Calculated properties

We ran PBEsol on trigonal ordered Mg0.5Zn0.5S0.5Se0.5 in P3m1, no. 156 and found that its a-axis length is 4.001 Å, its lattice parameter c is 6.499 Å, its theoretical density is 3.699 g/cm^3, its average nearest-neighbor distance ⟨d_NN⟩ is 2.383 Å and its avg. distance from Zn to its 4 NNs is 2.420 Å.
We ran r2SCAN on a sheet of In4Te2SeS (remark: doubtful) and found that its ionization potential is 5.42 eV.
When a neutral vanadium-on-Al antisite in hexagonal VAlN2H in P-6m2, no. 187 (under +2% of biaxial strain in the (0001) plane (on the ordered crystal's own axes), 35-atom cell, from the pure elements) is calculated with MACE-MPA-0 (machine-learned potential), the ΔE_f is -0.25 eV.
We ran PBEsol on In3Ga2Sb5 in C2 and found that its formation energy from the elements is -0.09 eV atom⁻¹.
We ran ADP (force field) on the (11-20) facet of rhombohedral intermetallic TaCu in R-3m, no. 166 (8.3 Å film) and found that its specific surface energy is 2.21 J/m^2.
When cubic nickel copper telluride Ni2CuTe4 in Fd-3m, no. 227 is calculated with PBE (remark: doubtful: it includes the strain energy of another functional's geometry), the formation energy from the elements is -0.17 eV atom⁻¹.
We ran PBE on the (110) facet of orthorhombic titanium tin selenide TiSnSe4 in Imma, no. 74 (10.4 Å film) and found that its electron affinity χ is 5.20 eV.
When As substituting for Se (next to 3 Hf) in a sheet of Hf3VSe8 (4.17% As) is calculated with PBEsol, the thickness d from the bottommost to the topmost atom is 3.294 Å and the ⟨d_NN⟩ (dopant site, 3-fold coordination) is 2.627 Å.
We ran HSE06@PBE on the (11-20) facet of trigonal ordered Ga0.5Al0.5P in P3m1, no. 156 (7.7 Å film) and found that its ionization potential is 6.14 eV.
When trigonal intermetallic Al2Cu in P-3m1, no. 164 is calculated with EAM (force field) (remark: doubtful: it relaxed to a cell whose proportions differ from the given one's by over 8%), the cell volume per atom is 13.8 A^3/atom. As measured, Al2Cu (I4/mcm) has a volume of 14.96 Å³/atom (diffraction).
We ran GLLB-SC on an atomically thin sheet of CdI2-type HfS2 (1 layer) and found that its computed VBM–CBM gap is 2.32 eV. When bulk HfS2 (P-3m1) is measured, the band gap is 2.0 eV (indirect).
When Ta_Sc in hexagonal intermetallic ScCd3 in P6_3/mmc, no. 194 (1 in 6) is calculated with PW91 (remark: doubtful: it includes the strain energy of another functional's geometry), the substitutional energy is 2.41 eV.